Simulation summary

Calculations on HfS3 (P21/m) with r2SCAN+D3(BJ) yield a theoretical electronic band gap of 1.4 eV. Experiment gives it an optical gap of 1.95 eV (ZrSe3 type, diffuse reflectance spectroscopy).

With rVV10, we obtain for ZnSn (Pm-3m) a theoretical electronic band gap of 0.0 eV.

With DD-r2SCANH, we obtain for ordered Na1.5Li0.5ZrSe3 (No. 12) a theoretical electronic band gap of 2.5 eV.

Calculations on Ni3Al2Si (No. 123) with DFT-PBEsol yield a theoretical electronic band gap of 0.0 eV.

With DFT-r2SCAN, we obtain for CaCu2O4 (No. 53) a theoretical electronic band gap of 1.2 eV.

With AM05, we obtain for Sc3ZrCu2 (No. 123) a theoretical electronic band gap of 0.0 eV.

Calculations on ZrCo2As2 (No. 139) with DFT (LDA) yield a theoretical electronic band gap of 0.0 eV.

Calculations on CsOsF6 (R-3m) with DFT-HSE06 yield a theoretical electronic band gap of 3.7 eV.

With DFT-HSE06, we obtain for Nb3Ru (Fm-3m) a theoretical electronic band gap of 0.0 eV.

Calculations on CdTiTeO6 (P312) with evGW0@PBEsol yield a theoretical electronic band gap of 4.4 eV.

Calculations on Ra2AuInO4 (P4/mmm) with B3PW91 (remark: doubtful: the step to a band edge, which was taken from another method's bands, may not hold here) yield a theoretical electronic band gap of 3.1 eV.

Calculations on ordered Ge0.3Si0.7 (No. 160) (+1.5% equibiaxial strain in (0001)) with DFT-HSE06 yield a theoretical electronic band gap of 1.0 eV. In the lab, Ge0.3Si0.7 (alloy, amorphous) shows an optical gap of 1.55 eV (film, hydrogenated (a-Si1-xGex:H), glow discharge).

With DFT-HSE06, we obtain for Nb4Mo3Pt (No. 47) a theoretical electronic band gap of 0.0 eV.

With DFT-HSE06, we obtain for TaNi2Si2 (No. 139) (in the HfNi2Si2 lattice) a theoretical electronic band gap of 0.0 eV.

Calculations on Na8SF6 (No. 148) with DFT-HSE06 yield a theoretical electronic band gap of 4.2 eV.

Calculations on Ba2PbSnO6 (No. 12) with DFT-HSE06 yield a theoretical electronic band gap of 1.3 eV.

Calculations on bromosilane (No. 36) with DFT-r2SCAN yield a theoretical electronic band gap of 5.3 eV.

Calculations on ordered CdS0.6Se0.4 (No. 119) (-2% strain applied along the [001] axis) with DD-RSH-CAM yield a theoretical electronic band gap of 2.2 eV.

With rVV10, we obtain for ordered Hf0.8Zr0.2S1.8Te0.2 (No. 156) a theoretical electronic band gap of 0.0 eV.

Calculations on Co2AsPO8 (No. 2) with PBEsol0 yield a theoretical electronic band gap of 4.9 eV.

Calculations on CuNbO3 (No. 12) (-1% equibiaxial strain in (001)) with DFT-HSE06 yield a theoretical electronic band gap of 2.4 eV. When unstrained CuNbO3 (C2/m) is measured, the band gap is 1.89 eV (powder, diffuse reflectance).

Calculations on Cu2CdSiO4 (C2/m) (on the lattice of Cu2ZnSiO4) with PBE0 yield a theoretical electronic band gap of 3.2 eV.

With rMGGAC, we obtain for kesterite copper zinc germanium sulfide (No. 82) a theoretical electronic band gap of 1.2 eV. In the lab, Cu2ZnGeS4 (I-4) shows a band gap of 2.11 eV (10 K, optical transmission).

With DFT-HSE06, we obtain for Ga3AlInBi3Sb2 (P1) a theoretical electronic band gap of 0.0 eV.